{"compound": "BN (boron nitride)", "space_group": "F-43m, #216", "system": "external pressure of 8 GPa", "method": "GGA-PBEsol", "Poisson's ratio (Hill average)": 0.134, "longitudinal speed of sound in a polycrystal [km/s]": 16.29, "transverse speed of sound in a polycrystal [km/s]": 10.59, "elastic Debye temperature [K]": 1930, "lab value": "BN (cubic, F-43m) at ambient pressure: Poisson's ratio 0.12; BN (zinc blende, F-43m) at ambient pressure: longitudinal speed of sound 16000 m/s (orientational average, inelastic X-ray scattering); BN (zincblende, F-43m) at ambient pressure: transverse speed of sound 10780 m/s (orientational average, from measured elastic moduli), Debye temperature 1700 K"}
{"compound": "L12 scandium trialuminide", "method": "PET-OMAD-S (machine-learned potential)", "Poisson's ratio (Hill average)": 0.200, "longitudinal speed of sound in a polycrystal [km/s]": 7.310, "transverse speed of sound in a polycrystal [km/s]": 4.476, "elastic Debye temperature [K]": 573.7, "lab value": "Poisson's ratio 0.201"}
{"compound": "B2 IrAl", "method": "GGA-PBE", "Poisson's ratio (Hill average)": 0.328, "longitudinal speed of sound in a polycrystal [km/s]": 5.130, "transverse speed of sound in a polycrystal [km/s]": 2.595, "elastic Debye temperature [K]": 361.8}
{"compound": "rocksalt scandium mononitride", "method": "GGA-PBE", "Poisson's ratio (Hill average)": 0.191, "longitudinal speed of sound in a polycrystal [km/s]": 9.769, "transverse speed of sound in a polycrystal [km/s]": 6.037, "elastic Debye temperature [K]": 877.5, "lab value": "Debye temperature 721 K"}
{"compound": "WNb", "space_group": "Pm-3m, #221", "method": "GGA-PBEsol", "Poisson's ratio (Hill average)": 0.343, "longitudinal speed of sound in a polycrystal [km/s]": 5.146, "transverse speed of sound in a polycrystal [km/s]": 2.515, "elastic Debye temperature [K]": 330.7}
{"compound": "zinc-blende BeSe", "space_group": "F-43m", "system": "-1.5% biaxial strain in the (001) plane", "method": "GGA-PBEsol", "Poisson's ratio (Hill average)": 0.235, "longitudinal speed of sound in a polycrystal [km/s]": 6.019, "transverse speed of sound in a polycrystal [km/s]": 3.543, "elastic Debye temperature [K]": 459.1}